Task: estimate the hybrid DFT (HSE06) result for a 2D form of Se8Sn3Zr.
Answer: computed bandgap 0.9 eV

Q: What does revTPSS give for tetragonal lead bromide (P4_2/mnm, No. 136)?
A: The computed bandgap is 2.6 eV.
In the lab, PbBr2 (Pnma) shows an optical gap of 3.97 eV (8 K, polarized reflectance).

Q: What does DFT-PBE give for a (010) slab of orthorhombic CoGe2Ni (Pmc2_1, No. 26) (6.0 Å thick layer)?
A: The computed bandgap is 0.0 eV.

Q: What does hybrid DFT (HSE06) give for a (110) slab of zircon-type bismuth vanadate (5.2 Å thick layer)?
A: The computed bandgap is 4.7 eV.